Calculated properties

When tetragonal Zr2CrAg (P4/nmm) is calculated with r2SCAN, the cell volume per atom is 19.2 A^3/atom. When triclinic La3AuO6 (P-1) (NSP calculation) is calculated with r2SCAN, the cell volume per atom is 16.9 A^3/atom. In experiments on ZnIn2S4 (R3m), the volume is 22.90 Å³/atom (diffraction). When tetragonal ZnIn2S4 (I-4) is calculated with r2SCAN, the cell volume per atom is 24.2 A^3/atom. We ran r2SCAN on cubic Ti4Fe3Cu (Im-3m) (NSP calculation) and found that its cell volume per atom is 13.0 A^3/atom. We ran r2SCAN+rVV10 on monoclinic CuSc2O3(TeO3) (Pc) and found that its cell volume per atom is 12.5 A^3/atom. When triclinic TlPtAlSe4 (P-1) (NSP calculation) is calculated with r2SCAN+rVV10, the cell volume per atom is 25.4 A^3/atom. We ran r2SCAN on L12 NiPt3 (Pm-3m) and found that its cell volume per atom is 14.3 A^3/atom. When hexagonal Fe8P (P63/mmc) is calculated with r2SCAN, the cell volume per atom is 11.7 A^3/atom. When trigonal Mn2CoSi3 (P3) is calculated with r2SCAN, the cell volume per atom is 11.4 A^3/atom. We ran r2SCAN+rVV10 on triclinic (O2)6Al12(F2)F46 (P-1) and found that its cell volume per atom is 11.8 A^3/atom. We ran r2SCAN+U on Cs2Cu3AuF11 (P1) and found that its cell volume per atom is 17.1 A^3/atom. We ran r2SCAN on rhombohedral BaCe2O2N2 (R-3m) and found that its cell volume per atom is 16.6 A^3/atom. We ran r2SCANh on orthorhombic La2GaP (Cmcm) and found that its cell volume per atom is 28.6 A^3/atom. When orthorhombic Rb2CrS2 (Immm) is calculated with r2SCAN+rVV10, the cell volume per atom is 26.9 A^3/atom. As measured, FeO (R-3m) has a volume of 10.04 Å³/atom (12 K, diffraction). We ran r2SCAN on FeO (P21/c) and found that its cell volume per atom is 11.1 A^3/atom. We ran r2SCAN on cubic Fe3In (Pm-3m) and found that its cell volume per atom is 13.9 A^3/atom.